Sb2O3 (#164) by r²SCAN+D4 (remark: doubtful) → ε_∞ (isotropic average) 9.964, polarization-averaged long-wavelength refractive index 3.157 [expt.: Sb2O3 (Fd-3m): refractive index = 2.087 (at 589 nm)]
K4CdP2 (#166) by DFT-PBEsol (remark: doubtful) → ε_∞ (isotropic average) 4.976, polarization-averaged long-wavelength refractive index 2.231